{"formula": "PrRu3B2", "sg": "P6/mmm", "xc": "r²SCAN", "mean atomic volume [A^3/atom]": 13.5, "observed": "volume 13.38 Å³/atom (diffraction)"}
{"formula": "GdPt2Si2", "sg": "P4/nmm", "xc": "r2SCAN+rVV10", "ΔHf [eV/atom]": -1.15}
{"formula": "CoNb3S6", "sg": "P6322", "xc": "r²SCAN", "EFM − E_min (minimum over collinear and non-collinear orders) [meV per magnetic atom]": 10}
{"formula": "Ca3GaN3", "sg": "C2/m", "xc": "r²SCAN", "ΔHf [eV/atom]": -0.91}
{"formula": "Sc6Sb5Se", "sg": "C2/m", "xc": "r2SCAN with the coupling to phonons", "γ (r2SCAN) [mJ/(mol K²)]": 7.44}
{"formula": "Ba2P6O17", "sg": "P21", "xc": "r2SCAN+rVV10", "modulus of elasticity in shear [GPa]": 24, "modulus of elasticity in tension [GPa]": 61}
{"formula": "KCa2LaF8", "sg": "I4/mmm", "xc": "r²SCAN", "modulus of elasticity in shear [GPa]": 34, "modulus of elasticity in tension [GPa]": 88}
{"formula": "InAlN2", "sg": "Pmc21", "xc": "r2SCAN+rVV10", "pressure derivative of the average refractive index (dn/dP) [10⁻³ per GPa]": -4.78, "maximum stress-optic coefficient [per TPa]": 4.40, "maximum M2 (longitudinal acoustic mode) [10⁻¹⁵ s³/kg]": 3.01, "highest value of the Brillouin figure n⁷p²/(ρv) [10⁻⁹ m² s/kg]": 201}
{"formula": "SrCuScSe3", "sg": "Cmcm", "xc": "HSE", "computed band gap [eV]": 1.55}
{"formula": "alpha-zinc diphosphide", "sg": "P43212", "xc": "AMSET without the carriers' screening of phonons (r2SCAN's bands fitted to HSE06's, with spin-orbit coupling)", "n-type carrier mobility at 600 K computed with AMSET [cm2/V·s]": 58, "maximum n-type power factor at 600 K (AMSET) [μW/(cm K²)]": 31.2, "n-type Seebeck coefficient S (10¹⁹ cm⁻³, 600 K, AMSET) [μV K⁻¹]": -424, "ZT at optimal n-type doping (T = 600 K, assumed κL)": 0.89, "AMSET electron mobility along the second-best axis at 600 K [cm2/V·s]": 63, "inverse electron lifetime due to polar phonons in the impurity-free crystal at 600 K [per ps]": 31.0}
{"formula": "RbLa3Te4", "sg": "P63/mmc", "xc": "r2SCAN+rVV10", "B0 [GPa]": 39}
{"formula": "NbFe4Al8", "sg": "I4/mmm", "xc": "r²SCAN", "B0 [GPa]": 132}